First-principles data

When B2NAs (space group P-4m2) is calculated with r2SCAN, the calculated direct band gap is 0.154 eV.

When InGaN2 (space group P-4m2) is calculated with GW (G0W0 from PBE), the calculated direct band gap is 0.707 eV. Measurements on In0.5Ga0.5N (alloy, wurtzite, P63mc) find a band gap of 1.75 eV (film, 295 K, optical absorption).

We ran GW (G0W0 from PBE) on Na3Cl2Br (space group P-6m2) (+3% biaxial strain in the (0001) plane) and found that its calculated direct band gap is 6.532 eV.

We ran PBE on Sn2S3Se (space group P3m1) (at 1 GPa) and found that its calculated direct band gap is 1.011 eV.

When ScGaAlInO6 (space group R3) (+1.5% uniaxial strain along [0001], other dimensions held) is calculated with HSE06, the calculated direct band gap is 4.968 eV.

We ran HSE06 on HfSi3O8 (space group C2) (on the lattice of GeSi3O8) and found that its calculated direct band gap is 6.993 eV.

We ran HSE06 on GaB2N3 (space group P3m1) and found that its calculated direct band gap is 3.644 eV.

When W3MoO12 (space group P4/mmm) (at 9 GPa) is calculated with HSE06@PBE, the calculated direct band gap is 1.924 eV.

When hexagonal cadmium(II) telluride (-3% biaxial strain in the (0001) plane) is calculated with r2SCAN, the calculated direct band gap is 1.061 eV. Experiment gives CdTe (P63mc) a band gap of 1.47 eV (film, UV-Vis absorption).

When a 2D sheet of In5GaSe6 (-1.5% biaxial strain in its plane) is calculated with PBE0@PBE, the calculated direct band gap is 3.245 eV.

We ran PBE on cubic GeTiO3 and found that its calculated direct band gap is 2.158 eV.

When Cd2HgS3 (space group Imm2) is calculated with PBEsol, the calculated direct band gap is 0.453 eV.

When Ge4S3Se5 (space group C2) (-2% biaxial strain in the (001) plane) is calculated with PBE0@PBE, the calculated direct band gap is 3.517 eV.

We ran HSE06 on GaAlN2 (space group P3m1) and found that its calculated direct band gap is 4.006 eV.

When h-boron nitride (-2% biaxial strain in the (0001) plane) is calculated with HSE06@PBE, the calculated direct band gap is 5.011 eV. In experiments on BN (hexagonal (layered), P63/mmc), the smallest direct gap is 6.42 eV (film, 300 K, photocurrent excitation spectroscopy).

When Mg2Cd2SeTe3 (space group Cm) (+0.8% uniaxial strain along [001]) is calculated with r2SCAN, the calculated direct band gap is 1.735 eV.

When hafnium titanate (space group P4/mmm) is calculated with r2SCAN+D3(BJ)-ATM, the calculated direct band gap is 1.773 eV.

When Ag3AsSe3 (space group R3c) (at 3 GPa) is calculated with r2SCAN, the calculated direct band gap is 1.282 eV.

We ran HSE06@PBE on B-type lanthanum(III) oxide (space group C2/m) and found that its calculated direct band gap is 5.613 eV. Measurements on La2O3 (C-form, Ia-3) find an optical gap of 5.6 eV (film, onset of strong absorption, UV absorption edge).

We ran GW (G0W0 from PBE) on ZnTe (space group F-43m) (+1.5% biaxial strain in the (001) plane, other dimensions held) and found that its calculated direct band gap is 1.741 eV. Experimentally, unstrained ZnTe (F-43m) has a band gap of 2.26 eV.

When NaH2AlCO5 (space group Imma) is calculated with LDA, the calculated direct band gap is 5.149 eV.

We ran HSEsol on Zr3Si3N8 (space group P-6) and found that its calculated direct band gap is 3.222 eV.

We ran HSE06@PBE on Ge2STe (space group Cm) (-2% biaxial strain in the (100) plane) and found that its calculated direct band gap is 0.632 eV.

When calcium dicarbide (space group R-3m) is calculated with LDA, the calculated direct band gap is 3.781 eV.

We ran HSE06 on 2H-stannic sulfide (+0.5% uniaxial strain along [1-100]) and found that its calculated direct band gap is 2.344 eV. Measurements on unstrained SnS2 (P-3m1) find a smallest direct gap of 2.88 eV (optical measurement).

When Cs2O6IBr (space group Cm) is calculated with PBE0@PBE, the calculated direct band gap is 5.184 eV.

When Ga5AlAs6 (space group Cm) (+0.5% biaxial strain in the (001) plane) is calculated with HSE06@PBE, the calculated direct band gap is 1.254 eV.

We ran PW91 on LiCuCl2 (space group R-3m) (at 3 GPa) and found that its calculated direct band gap is 2.285 eV.

When a sheet of HfPtS4 (+1.5% biaxial strain in its plane) is calculated with HSE03, the calculated direct band gap is 1.978 eV.

We ran HSE06@PBE on a 2D sheet of Sb2OTe2 (+0.75% biaxial strain in its plane) and found that its calculated direct band gap is 1.683 eV.

When β-moly disilicide (space group P6222) is calculated with HSE06, the calculated direct band gap is 1.109 eV.

When Sr2NbInO6 (space group Fm-3m) (at 1.5 GPa) is calculated with HSE06@PBE, the calculated direct band gap is 5.664 eV.